Computed values

CoPdPt (space group P3m1) by EAM (force field) → Hill shear modulus 70.16 GPa, E_VRH 191.7 GPa, C11 356.4 GPa, C12 198.7 GPa, C13 171.5 GPa, C33 356.9 GPa
Li4CoCuIn2 (space group R3m), +0.75% biaxial strain in the (11-20) plane by PBEsol → magnetic moment 0.0 μB per atom
Ca1 Ge2 Zn2 (space group P4/nmm) by PBEsol → ΔHf -0.4 eV/atom
cubic aluminum nitride (space group F4̄3m), -2% (111) biaxial strain by vdW-DF-C09 (remark: without LO-TO splitting) → highest-frequency Γ mode without LO–TO splitting 688 1/cm; vs experiment: AlN (F-43m): highest zone-centre phonon 646 cm⁻¹ (film, infrared spectroscopic ellipsometry)